[DFT (PBEsol)] magnesium vanadium oxide (MgV2O5) (space group Cmcm), ε_[001] = -2.4%, uniaxial: effective mass of electrons = 2.41 m_0
[SevenNet-0 (machine-learned potential)] intermetallic CoNi7 (space group Fm-3m): ΔE_f = 0.0 eV/atom
[PBEsol+D3(BJ)] BaCuPS4 (space group I-4): effective mass of electrons = 1.30 m_0
[DFT (PBEsol)] GaCoF6 (space group R-3): DOS within ~0.2 eV of E_F = 0.750 states/eV per atom, spin polarization ratio near the Fermi energy = -100 %, largest atomic spin magnetic moment = 3.114 μ_B
[AM05] famatinite-type Cu3SbSe4, ε_[001] = +2%, uniaxial: average volume per atom = 23 Å3/atom; vs measured: unstrained Cu3SbSe4 (I-42m): volume = 22.59 Å³/atom (diffraction)
[r2SCAN meta-GGA] BaPdSiGe2 (space group I4mm), under biaxial strain of +1.5% in the (001) plane: lattice parameter a = 4.613 Å, cell parameter along the c axis = 10.08 Å, calculated density = 6.459 g/cm³, average nearest-neighbour interatomic distance = 2.711 Å, shortest Ge–X distance (X in the first shell) = 2.573 Å, maximum distance from Ge to its first-shell neighbors = 2.694 Å
[r²SCAN+D3(BJ)] CS14 (space group R-3m), at 8 GPa: average volume per atom = 19 Å3/atom; vs measured: CS14 (R-3m) at ambient pressure: volume = 25.30 Å³/atom (diffraction)
[DFT (PBEsol)] intermetallic Gd2Ag2In (space group P4/mbm), same cell size and shape as Gd2Ni2In: DOS within ~0.2 eV of E_F = 0.675 states/eV per atom, spin polarization ratio near the Fermi energy = -10.52 %, largest atomic spin magnetic moment = 6.996 μ_B